First-principles data

Crystal, Symmetry, Case, Functional, Remark, Result, measured
Fe₂PdNiB₄, Pm, -, GGA-PBE, doubtful, mean density of states in a window of roughly ±0.2 eV centred on EF 0.305 states/eV per atom, -
Co₆Sn₄C, P6₃/mmc, -, GGA-PBE, -, formation energy from the elements -0.1 eV per atom, -
Al₂PAs, R3m, -, RPBE, -, harmonic average of the effective mass of holes over crystal directions 0.294 m0, -
Ni₃PdGe₄, Pm, +4.5% shear strain between [001] and [010], GGA-PBEsol, -, computed electronic band gap 0.0 eV, -
BiSbS₃, R3m, -, DFT-LDA, -, "computed direct gap Eg,dir 0.288 eV", -
InGaTe₂, I222, -1% biaxial strain in the (010) plane, GGA-PBE, -, volume 31 Å3/atom, -
Al₄As₃Sb, Cm, -, DFT-LDA, -, volume 24 Å3/atom, -
Be₁₂Mn, I4/mmm, on the lattice of Be12Ti, GGA-PBE, -, mean nearest-neighbour distance 2.179 Å; mean bond length between the Mn site and its 20 nearest neighbours 2.668 Å, -
In4B4As3Sb5, Pmm2, +1.5% uniaxial strain along [100], r²SCAN, -, longest Sb–X distance (X = first-shell neighbor) 2.372 Å; mean strain normal to the load axis -0.424 %, -
FeF₂, P4₂/mnm, -, HSEsol, -, "computed direct gap Eg,dir 3.731 eV; highest spin magnetic moment among all atomic sites 3.718 μB", "ordered moment 3.93 μB (rutile, single crystal, for Fe, high-energy nonresonant magnetic x-ray diffraction)"
SiO₂, I4₁/amd, -, GGA-PBEsol, -, density 3.853 g cm⁻³; mean nearest-neighbour distance 1.762 Å; unit-cell edge length a 3.501 Å; c-axis length 8.449 Å; shortest Si–X distance (X any atom) 1.762 Å, "SiO2 (amorphous, fused silica): density 2.21 g/cm³ (298 K)"
Hg₄Te₂SeS, Cm, on the lattice of In4Te2SeS, GGA-PBEsol, -, mean nearest-neighbour distance 2.509 Å; average distance from the Hg site to its first coordination shell 3.441 Å, -
Ge4SSe2Te, Pmmm, -, GGA-PBEsol, -, bulk modulus B0 64 GPa, -
Mn₂Ni₄MgSi, R3̄m, -, SevenNet-l3i5 (machine-learned potential), -, lowest zone-centre optic mode frequency (negative when imaginary) 89.34 cm⁻¹, -
L12 NbZn3, Pm-3m, -, GGA-PBEsol, -, unit-cell edge length a 3.878 Å; density 8.229 g cm⁻³; mean nearest-neighbour distance 2.742 Å, a = 3.934 Å (diffraction)
Mo₃CrN₄, P6̄m2, -1.6% biaxial strain in the (0001) plane, SevenNet-0 (machine-learned potential), -, volume 10 Å3/atom, -